Computed values

We ran r2SCAN on the Ra-Ca-Sn compound RaCaSn [P4/nmm] and found that its atomic volume is 40.8 A^3/atom.
When the lithium strontium phosphide LiSrP [P63/mmc] is calculated with PBE, the atomic volume is 22.3 A^3/atom.
We ran HSEsol on YAgSn2Se4 [C2/m] and found that its atomic volume is 25.6 A^3/atom.
When the molybdenum chromium boride MoCrB4 [R3m] is calculated with r2SCAN, the atomic volume is 8.4 A^3/atom.
When the manganese titanium nitride MnTiN2 [P2/c] is calculated with r2SCAN, the atomic volume is 10.0 A^3/atom.
We ran HSE06 on the thallium indium fluoride TlInF4 [Pmma] and found that its atomic volume is 17.2 A^3/atom.
We ran r2SCAN+rVV10 on the cesium platinum telluride Cs2PtTe2 [Immm] and found that its atomic volume is 37.6 A^3/atom.
When TiNbMn2Co4 [R-3m] is calculated with r2SCAN, the atomic volume is 12.9 A^3/atom.
When the thorium titanium nitride ThTi2N4 [Pna21] is calculated with r2SCAN, the atomic volume is 14.0 A^3/atom.
When SrGe(BO3)2 [R-3] is calculated with PBE, the atomic volume is 11.2 A^3/atom.
We ran r2SCAN+rVV10 on Zn2ThSe4 [Cccm] and found that its atomic volume is 23.7 A^3/atom.
We ran r2SCAN+rVV10 on 3R-AlCuO2 and found that its atomic volume is 9.8 A^3/atom. Experimentally, it has a volume of 10.04 Å³/atom (diffraction).
We ran r2SCAN on Mn3Ge [Pm-3n] and found that its atomic volume is 14.0 A^3/atom.
When FeO4P [C222] is calculated with r2SCAN, the atomic volume is 25.1 A^3/atom. As measured, FeO4P (P3121) has a volume of 13.94 Å³/atom (diffraction).
When K2O6RuSb [R-3] is calculated with r2SCAN, the atomic volume is 15.0 A^3/atom.
When KPaOF4 [C2/m] is calculated with r2SCAN+rVV10, the atomic volume is 16.7 A^3/atom.